Compound & Space group & Case & Method & Remark & Result & measured \\
\hline
tetragonal magnesium cadmium zinc sulfide (MgCdZn₂S₄) & P4̄2m & +2% (001) biaxial strain & mBEEF & - & atomic volume 22 Å^3/atom & - \\
orthorhombic strontium cadmium antimonide (Sr₂CdSb₂) & Cmc2₁ & ε_[001] = -0.5%, uniaxial & PBEsol & without LO-TO splitting & top zone-centre optical mode 155 cm⁻¹ & - \\
monoclinic calcium strontium tungsten oxide (Ca₂SrWO₆) & C2/m & - & Hartree-Fock & - & VRH shear modulus G 51.56 GPa; Young's modulus (Voigt–Reuss–Hill average) 134.9 GPa; polycrystalline Poisson's ratio ν (Hill average) 0.308; longitudinal sound speed in the polycrystalline material 6.000 km s⁻¹; shear sound speed (polycrystalline) 3.161 km s⁻¹ & - \\
Pt4Ni & I4/m & - & LDA & - & mean density of states in a window of roughly ±0.4 eV centred on EF 1.649 states/eV per atom; spin polarisation in the vicinity of the Fermi level -9.48 %; maximum local spin moment 0.342 μB & - \\
γ'-MoC & - & under 12 GPa & r²SCAN & - & mean density of states in a window of roughly ±0.2 eV centred on EF 0.325 states/eV per atom & - \\
WMoPt4 & P4/mmm & +2.4% uniaxial strain along [001] & r²SCAN & - & mean density of states in a window of roughly ±0.2 eV centred on EF 0.627 states/eV per atom; uniaxial stress σ (positive in tension) 7.125 GPa & - \\
trigonal cesium silver tin chloride (CsAgSnCl₆) & P312 & shear strain of +4.5% between the [112̄0] and [11̄00] directions & r2SCAN0 & - & calculated bandgap energy 4.3 eV & - \\
ZrS2 & R-3m & -1.5% biaxial strain in the (0001) plane & GW (G0W0 from r2SCAN) & - & calculated minimum direct band gap 2.707 eV & - \\
tetragonal intermetallic Ta₅Fe & P4/mmm & -2.4% (100) biaxial strain & r2SCAN+rVV10 & - & atomic volume 16 Å^3/atom & - \\
rhombohedral KZn₂BS₃Cl₂ & R32 & - & r2SCAN+D3(BJ)-ATM & - & heat of formation -1.2 eV per atom & - \\
Sr3AgPd2Zn3Ga3 & Cm & - & vdW-DF2 & - & atomic volume 26 Å^3/atom & - \\
monoclinic sodium lithium beryllium sulfide (Na₃LiBe₂S₄) & Cm & - & r²SCAN & doubtful & electron band mass 0.39 m₀ & - \\
Sc2GeSe4 & C2/m & - & HSE06 & - & calculated bandgap energy 0.9 eV & - \\
MgCuVO4 & Cmcm & - & r²SCAN & - & length of lattice vector a 5.700 Å; b 8.626 Å; cell length c 6.244 Å; crystallographic density Dx 4.387 g/cm3; average nearest-neighbour interatomic distance 1.808 Å; average distance between Cu and its 4 nearest neighbours 2.045 Å & a = 5.693, b = 8.706, c = 6.279 Å (single crystal, single-crystal X-ray diffraction, on the paper's own axes) \\
tetragonal calcium lithium arsenide (CaLiAs) & I4/mmm & - & HSE06 & - & B0 44 GPa & - \\
BaCaSb & P4/nmm & - & HSE06 & - & mean density of states in a window of roughly ±0.2 eV centred on EF 1.334 states/eV per atom & - \\
rhombohedral CsSbTe₂ & R3̄m & - & HSE06 & - & heat of formation -0.6 eV per atom & - \\
tetragonal silver copper aluminum sulfide (AgCuAl₂S₄) & I4̄2m & - & PBEsol & - & hole effective mass (harmonic mean over directions) 0.535 m₀; VRH shear modulus G 27.07 GPa; Young's modulus (Voigt–Reuss–Hill average) 73.32 GPa; c11 107.6 GPa; c12 75.85 GPa; c13 70.98 GPa & - \\
orthorhombic zirconium nickel oxide (Zr₃NiO) & Cmcm & +1.5% (010) biaxial strain & WC & - & mean density of states in a window of roughly ±0.2 eV centred on EF 0.700 states/eV per atom & - \\
tetragonal intermetallic Zr₄Ta₄AgAu₃ & I4mm & - & EAM (force field) & doubtful: it relaxed to a cell whose proportions differ from the given one's by over 8% & shear sound speed (polycrystalline) 1.771 km s⁻¹; θD^el 219.9 K & - \\
tetragonal intermetallic PdAg₃Zn₄ & P4/mmm & - & HISS & without LO-TO splitting & top zone-centre optical mode 180 cm⁻¹ & - \\
orthorhombic calcium hafnium zirconium oxide (Ca₃Hf₂ZrO₉) & Cmmm & - & r²SCAN & - & heat of formation -3.5 eV per atom & - \\
rhombohedral intermetallic SrCaRh₃Mg & R3m & - & PET-OMat-S (machine-learned potential) & - & highest phonon frequency at q = 0 for the cell used in the calculation 308.6 cm⁻¹; enthalpy of mixing ΔH_mix from the R3̄m end members Ca₂Rh₃Mg and Sr₂Rh₃Mg 7.660 meV/atom & - \\
tetragonal BaCaAg₂Te₂F₂ & P4mm & - & HSE06 & - & calculated bandgap energy 2.2 eV & - \\
tetragonal HfZrGe₂O₈ & I4̄m2 & +1.6% (100) biaxial strain, out-of-plane dimension fixed & HSE06+BSE & - & real part of the complex refractive index at 589 nm with excitonic effects 2.092 & - \\
rhombohedral HgIn₄As₄O & R3m & - & HSE06 & - & atomic volume 26 Å^3/atom & - \\
rhombohedral CsRbK₂ZnP₂ & R3m & - & PBEsol & doubtful & direction-averaged optical dielectric constant 4.909; static refractive index n(0) averaged over directions 2.216 & - \\
tetragonal intermetallic InZn₂ & I4/mmm & - & PBEsol & - & atomic volume 18 Å^3/atom & - \\
rhombohedral InGa₂B₂Bi₅ & R3m & - & optB88-vdW & - & calculated bandgap energy 0.0 eV & - \\
LiCuS & F-43m & - & mBJ & - & calculated bandgap energy 1.9 eV & LiCuS (phase not stated): optical gap = 2.5 eV (assuming forbidden direct transition, sputtered film, optical transmission and reflection) \\
orthorhombic HfTa₃CN₃ & Amm2 & - & SevenNet-l3i5 (machine-learned potential) & - & lowest zone-centre optic mode frequency (negative when imaginary) 86.15 cm⁻¹ & - \\
trigonal SrTiP₂O₈ & P3̄ & - & r²SCAN & - & atomic volume 13 Å^3/atom & SrTiP2O8 (C2/c): volume = 12.90 Å³/atom (293 K, diffraction) \\